PBE+D3(BJ) gives a (11-20) slab of CuPt-ordered Ga2PAs (film 7.8 angstroms in thickness) an ionization potential (IP) of 5.14 eV.
LDA (VWN) gives a (110) slab of fcc copper (film 7.5 angstroms in thickness) (remark: doubtful) a DOS near E_F (about ±0.2 eV) of 0.342 states/eV per atom.
EAM (force field) predicts that AgAl3 (R-3m, #166) has a V/N of 16.6 Å³/atom.
r2SCAN predicts that orthorhombic zinc(II) chloride has a hole effective mass (harmonic mean over directions) of 1.402 m_e.
PBEsol predicts that a neutral Mo vacancy in TaMoC2 (P-6m2) (36-atom cell, from the pure elements) has an E_f of 6.18 eV.
rev-vdW-DF2 gives an isolated sheet of Ge2BiSb3Te8 (Cm, #8) (1 monolayer) (remark: doubtful) an EA of 4.41 eV.
LDA predicts that an aluminum atom occupying a silicon lattice site (next to 4 C) in Si2CGe (P-4m2, #115) (25% Al substitution) has a DOS near E_F (about ±0.4 eV) of 0.144 states/eV per atom.
PBE0@PBE gives a sheet of Bi2Te3 an EA of 4.09 eV.
PBE gives a (11-20) slab of SnGe2 (P-3m1, #164) (slab thickness 4.3 Å, H-passivated) a distance between the slab's top and bottom atomic planes, not counting H of 2.231 Å and a minimum interatomic distance excluding H atoms of 2.464 Å.
MACE-MPA-0 (machine-learned potential) predicts that La4TeS3O4 (Cm, #8) has a VRH shear modulus G of 33.26 GPa, a VRH-averaged elastic modulus E of 88.61 GPa, an ω_max(Γ) of the simulation cell of 456.1 cm-1, a mixing enthalpy with respect to Cmce LaSO and Cmce LaTeO of -3.082 meV atom⁻¹, a Poisson's ratio (Voigt–Reuss–Hill average) of 0.332 and a longitudinal acoustic velocity (polycrystalline average) of 4.833 km/s.
MEAM (force field) predicts that Ni3Fe (I4/mmm, #139) has a V/N of 11.2 Å³/atom. Measurements on Ni3Fe (Pm-3m) find a volume of 11.14 Å³/atom (diffraction).
PBEsol gives the (11-20) surface of ZnFeTe2 (P-3m1) (6.3 Å film) (remark: doubtful) a surface energy per unit area of 0.70 J m⁻².
PBE+D3(BJ) gives an isolated sheet of WMoO4 (Cm, #8) (N = 2 layers) a ⟨d_NN⟩ of 2.030 Å, a separation of the outermost nuclei along the surface normal of 7.481 Å and an average interlayer spacing of 5.019 Å.
LDA predicts that a tantalum atom occupying a rhenium lattice site in cubic rhenium(VI) oxide (Pm-3m, #221) (25% Ta substitution) has a DOS near E_F (about ±0.4 eV) of 0.178 states/eV per atom.
HSE06@PBE gives a (11-20) slab of Pb3SSeTe (P3m1, #156) (film 6.5 angstroms in thickness) a calculated direct gap E_g,dir of 1.229 eV.
PET-MAD-S 1.6 (machine-learned potential) gives a (11-20) slab of Ga5P3As2 (R3m, #160) (film 5.9 angstroms in thickness) a surface energy per unit area of 0.83 J m⁻².
revTPSS gives cubic Laves phase ScAl2 (remark: doubtful) a DOS near E_F (about ±0.4 eV) of 0.536 states/eV per atom.
PBE predicts that a (001) slab of rock salt caesium chloride (Fm-3m, #225) (film 13.8 angstroms in thickness) has an EA of 1.09 eV.
PBE+D3(BJ) gives an isolated sheet of WMo3S8 (Cm, #8) (1 monolayer) a formation energy from the elements of -0.90 eV atom⁻¹.
PBEsol gives a (11-20) film of MoN (about 9 Å thick, with W for the outermost Mo) a work function φ of 4.72 eV.
r2SCAN predicts that GaAlN2 (P3m1, #156) ((0001) biaxial strain, ε_∥ = +2%) has a calculated largest energy gap near the Fermi level of 2.897 eV and a calculated E_LUMO − E_HOMO of 2.897 eV.
PBE gives Ca substituting for Y in YCrO4 (I41/a) (1 in 4) a DOS near E_F (about ±0.4 eV) of 0.329 states/eV per atom, a spin polarization ratio near the Fermi energy of 95.93 %, a net μ_spin per cell of 3 μB and a highest spin moment of any atom of 0.607 μB.
r2SCAN predicts that HfTa2Nb3N6 (Pm) has a DOS near E_F (about ±0.4 eV) of 0.268 states/eV per atom.
LDA gives a (010) slab of TiGeSi (C2/c, #15) (film 8.3 angstroms in thickness) a ⟨d_NN⟩ of 2.520 Å, a vertical distance between the film's topmost and bottommost nuclei of 7.283 Å and a shortest interatomic distance of 2.502 Å.
PBE gives AgAlTe2 (Fdd2) an electron effective mass m* of 0.10 m_e.
PBE gives a selenium atom occupying a sulfur lattice site in RbYOS (Pmm2, #25) (substitution level 1/8) (remark: doubtful: it includes the strain energy of another functional's geometry) a substitution energy E_sub of 0.37 eV.
PBE+D3 predicts that a neutral barium interstitial in BaHg2Si2Se7 (Pc, #7) (24-atom supercell, elemental reference states) (remark: doubtful: it includes the strain energy of another functional's geometry) has an E_f of -2.81 eV.
HSE06 predicts that an isolated sheet of alpha-anhydrous magnesium chloride (R-3m, #166) (1 monolayer) has an EA of 1.67 eV.
HSE06 gives a carbon atom occupying a nitrogen lattice site (next to 1 In, 4 Sc and 1 Y) in Y2Sc2InN5 (I4/mmm, #139) (20% C substitution) (remark: doubtful: the moment doesn't fit the electron count, so bands are partly filled on this k-mesh) a calculated E_LUMO − E_HOMO of 0.000 eV, a net μ_spin per cell of 0.750 μB and a highest spin moment of any atom of 0.198 μB.
PBE gives a (110) slab of Si2SnGe (P4/mmm, #123) (film 13.6 angstroms in thickness) a work function φ of 4.39 eV.
PBE gives Sr2PdO3 (Immm, #71) a calculated band gap of 0.17 eV.
r2SCAN+rVV10 gives a chromium atom occupying a tungsten lattice site in 3R-tungsten(IV) sulfide (substitution level 1/16) (remark: doubtful) a calculated largest energy gap near the Fermi level of 0.937 eV and a calculated E_LUMO − E_HOMO of 0.937 eV. In experiments on undoped WS2 (3R, R3m), the optical gap is 2.07 eV.